Calculations on Co3Si (space group P63/mmc) (+2.4% uniaxial strain along [0001]) with PET-MAD-S 1.6 (machine-learned potential) yield a strain energy of 6.766 meV atom⁻¹ and a uniaxial stress (tension positive) of 8.942 GPa.

With r2SCAN meta-GGA, we obtain for Cu2SiS3 (space group Cmc21) (+2.25% biaxial strain in the (010) plane) a strain energy of 8.760 meV atom⁻¹ and an average in-plane stress (tensile positive) of 3.498 GPa.

With PET-OMat-S (machine-learned potential), we obtain for VMoSi4 (space group C2/m) a bulk modulus B of 186 GPa.

Calculations on W3Ge5As (space group C2) with DFT (PBEsol) yield a bulk modulus B of 185 GPa.

Calculations on Zr2AgCu (space group P4mm) with DFT (PBEsol) yield a C13 of 106.3 GPa, a C33 of 168.5 GPa, a C44 of 71.97 GPa, an isotropic Poisson ratio (VRH) of 0.317, a polycrystalline P-wave velocity of 4.891 km/s and a shear sound speed (polycrystalline) of 2.534 km/s.

With r2SCAN meta-GGA, we obtain for Cs3Ag2I (space group P4/mmm) (remark: doubtful) an average high-frequency dielectric constant of 5.481 and a direction-averaged n(0) of 2.341.

Calculations on In4AsN3 (space group Pm-3m) with DFT-LDA yield a calculated energy gap of 0.00 eV.

Calculations on RbAgZnS2 (space group C2/c) (on the lattice of RbNaZnS2) with DD-r²SCANH+SOC yield a calculated energy gap of 2.67 eV. In the lab, unstrained RbAgZnS2 (alloy, I4/mmm) shows a band gap of 2.05 eV (UV-vis diffuse reflectance).

Calculations on V4CoAg (space group P4/mmm) with SevenNet-l3i5 (machine-learned potential) yield a lowest optical phonon frequency at Γ (imaginary shown as negative) of 59.84 1/cm.

With mTASK, we obtain for Cd4HgS4Te (space group I-4m2) a calculated direct band gap of 1.580 eV.

With DFT (PBEsol), we obtain for Cu2SnTe3 (space group Imm2) (at 1.5 GPa) (remark: without LO-TO splitting) a top zone-centre optical mode of 196 1/cm.

With DFT-LDA, we obtain for NbAl (space group P4/nmm) a density of electronic states g(E) within roughly 0.2 eV on either side of the Fermi level of 0.772 states/eV per atom and a mean Fermi velocity ⟨v_F⟩ of 3.743 10⁵ m/s.

Calculations on GeSb2S4 (space group R-3m) (-2% biaxial strain in the (0001) plane) with rVV10 yield a strain energy of 6.598 meV atom⁻¹ and an average in-plane stress (tensile positive) of -2.255 GPa.

Calculations on MoTa2NbC4 (space group Pmmm) with r2SCAN meta-GGA yield a density of electronic states g(E) within roughly 0.2 eV on either side of the Fermi level of 0.393 states/eV per atom.

With DFT (PBEsol), we obtain for ZrTaNbSi6 (space group P2) a heat of formation of -0.64 eV/atom.

Calculations on SrAg5 (space group F-43m) with r2SCAN meta-GGA yield a mean atomic volume of 20.9 Å³/atom. Experimentally, SrAg5 (P6/mmm) has a volume of 21.47 Å³/atom (diffraction).

Calculations on Cd2Hg3STe4 (space group Cm) with DFT-LDA yield a mean atomic volume of 31.9 Å³/atom.

Calculations on V6CoPd (space group Pm-3) with r2SCAN meta-GGA yield a heat of formation of -0.14 eV/atom.

With HSE06 hybrid DFT, we obtain for BaMg2O3 (space group Immm) a calculated energy gap of 4.74 eV.

Calculations on V3Te (space group Pm-3n) with PET-OMAD-S (machine-learned potential) yield a Hill shear modulus of 108.7 GPa, an aggregate Young's modulus Y (VRH) of 272.2 GPa, a C11 of 357.4 GPa, a C12 of 96.08 GPa, a C44 of 96.10 GPa and an isotropic Poisson ratio (VRH) of 0.252.

Calculations on Ge3Si2C3 (space group Fmm2) with MS2 yield a mean atomic volume of 13.4 Å³/atom.

Calculations on ScNi3B2 (space group P6/mmm) with MACE-MPA-0 (machine-learned potential) yield a highest Gamma-point phonon wavenumber of the calculated cell of 667.3 1/cm.

With DFT (PBEsol), we obtain for V3WRu2 (space group P4/mmm) (remark: without LO-TO splitting) a top zone-centre optical mode of 297 1/cm.

Calculations on Na2MgSnSe4 (space group I-4) (at 1.5 GPa) with HISS yield a calculated energy gap of 3.02 eV.